Stillinger-Weber (force field) predicts that ordered Zn₀.₇₅Hg₀.₂₅Te (space group Amm2, no. 38) (Ima2 order) has an energy relative to the P-43m order of 1.972 meV/atom.
PBE+D3(BJ) gives GeSSe (space group Pc, no. 7) (remark: doubtful: it includes the strain energy of another functional's geometry) an energy relative to the I212121 order of 2.919 meV/atom.
r²SCAN predicts that HfSiO4 (space group P-6m2) has a volume of 22.9 Å³/atom. In the lab, HfSiO4 (I41/amd) shows a volume of 10.73 Å³/atom (diffraction).
PBEsol predicts that Zr₅SiN₈ (space group I4̄, no. 82) has a density of 5.481 g/cm³, a mean distance to the nearest neighbour of 1.934 Å, a lattice constant a of 7.378 Å, a lattice constant c of 6.637 Å and a mean distance from the Zr site to its 4 nearest neighbours of 2.110 Å.
PET-MAD-S 1.6 (machine-learned potential) predicts that ZrTaCN (space group P4/mmm, no. 123) has a volume of 11.7 Å³/atom.
PBE predicts that CsCl-type CsI has a shear modulus (Hill average) of 8.08 GPa, a Young's modulus (Hill average) of 20.51 GPa, an elastic constant C11 of 27.67 GPa, an elastic constant C12 of 8.41 GPa and an elastic constant C44 of 7.18 GPa. Measurements on it find a shear modulus of 7.37 GPa (CsCl type, 286 K, Hill average from single-crystal constants, ultrasonic pulse), a Young's modulus of 18 GPa, a C11 of 24.46 GPa (CsCl type, single crystal, 298 K, adiabatic), a C12 of 6.59 GPa (CsCl type, single crystal, 286 K, adiabatic) and a C44 of 6.2 GPa (single crystal, 298 K, adiabatic).
PBEsol predicts that AgNO3 (space group R3c) has a lattice constant a of 5.094 Å, a lattice constant c of 16.95 Å, a density of 4.443 g/cm³, a mean distance to the nearest neighbour of 1.491 Å, a shortest distance from N to its first shell of neighbours of 1.263 Å and a longest distance from N to its first shell of neighbours of 1.263 Å. In experiments on it, a = 5.16, c = 16.58 Å (diffraction structure determination). In experiments on AgNO3 (orthorhombic, Pbca), the density is 4.35 g/cm³.
PBE+D3(BJ) predicts that NbWS₂Se₂ (space group P6̄m2, no. 187) has a volume of 19.2 Å³/atom.
LDA gives ordered In₀.₅Ga₁.₅O₃ (space group Cm, no. 8) (+2% biaxial strain in the (010) plane) a hole mass (harmonic mean over directions) of 3.622 m_e.
LDA predicts that ordered Ta₀.₅Nb₀.₅Co₂ (space group R3̄m, no. 166) (spins ferromagnetic) (remark: doubtful: it includes the strain energy of another functional's geometry) has a formation energy of -0.29 eV/atom.
PBEsol predicts that ZrO₂ (space group P4₂/nmc, no. 137) has an elastic constant C33 of 311.6 GPa, an elastic constant C44 of 34.22 GPa, a Poisson's ratio (Hill average) of 0.322, a longitudinal speed of sound in a polycrystal of 6.906 km/s, a transverse speed of sound in a polycrystal of 3.537 km/s and an elastic Debye temperature of 528.8 K. When it is measured, the Poisson's ratio is 0.31 (tetragonal, TZP ceramic). When ZrO2 (phase not stated) is measured, the longitudinal speed of sound is 7020 m/s (ceramic, sample density 5.70 g/cm3) and the transverse speed of sound is 3660 m/s, or 3.66 km/s (ceramic, sample density 5.70 g/cm3).
PBEsol gives In₃P₂Sb (space group I4̄m2, no. 119) a lowest optical phonon at the zone centre (negative if imaginary) of 40.95 cm⁻¹.
PBE predicts that AlBNP (space group P3m1) (-2% biaxial strain in the (0001) plane) (remark: without LO-TO splitting) has a highest zone-center phonon frequency of 845 cm-1.
PET-OMAD-S (machine-learned potential) gives In₆Se₇ (space group P2₁/m, no. 11) (+1% uniaxial strain along [100]) an energy relative to the unstrained cell of 0.365 meV/atom and a uniaxial stress, positive in tension of 0.437 GPa.
MACE-MPA-0 (machine-learned potential) predicts that FeGeSSe (space group Pmc2₁, no. 26) (remark: not the ground state) has a formation energy of -0.04 eV/atom.
PBE+D3(BJ) predicts that VCl₃ (space group R3̄, no. 148) (at 2 GPa) has a density of states within about 0.2 eV of the Fermi level of 0.845 states/eV per atom, a spin polarisation near the Fermi level of 100 % and a largest spin moment on one atom of 1.830 μB.
MACE-MPA-0 (machine-learned potential) gives SrCaTi₂O₆ (space group P4/mmm, no. 123) a volume of 12.0 Å³/atom.
r²SCAN gives ordered Ta₀.₇₅Nb₀.₂₅C (space group Pmmm, no. 47) a density of states within about 0.4 eV of the Fermi level of 0.302 states/eV per atom.
PBEsol+D3 predicts that zinc-blende GeC (space group F4̄3m, no. 216) has a Poisson's ratio (Hill average) of 0.190, a Vickers hardness (empirical estimate) of 23.02 GPa, a longitudinal speed of sound in a polycrystal of 8.218 km/s, a transverse speed of sound in a polycrystal of 5.086 km/s and an elastic Debye temperature of 730.9 K.
MACE-MPA-0 (machine-learned potential) gives NaLiNb₂O₆ (space group R3, no. 146) (at 1.5 GPa) a volume of 11.8 Å³/atom.
r²SCAN+rVV10 predicts that Re2S3Te (space group Pmn21) has a density of states within about 0.4 eV of the Fermi level of 0.745 states/eV per atom.
PET-MAD-S 1.6+D3(BJ) (machine-learned potential) predicts that KF (space group Fm-3m) has a volume of 18.5 Å³/atom. In experiments on it, the volume is 19.11 Å³/atom (diffraction).
PBE predicts that Fe₂Co₃Pt (space group Cmmm, no. 65) (-3% biaxial strain in the (001) plane, other dimensions held) (remark: doubtful) has an energy relative to the unstrained cell of 31.34 meV/atom.
HSE06@PBE gives ordered In₀.₅Al₀.₅N (space group P3m1, no. 156) (on the lattice of GaAlN2) a computed smallest direct gap of 2.091 eV. When In0.5Al0.5N (alloy, wurtzite, P63mc) is measured, the optical gap is 2.56 eV (film, sputtered on sapphire, degenerate n-type 10^20-10^21 cm-3, Burstein-Moss shifted).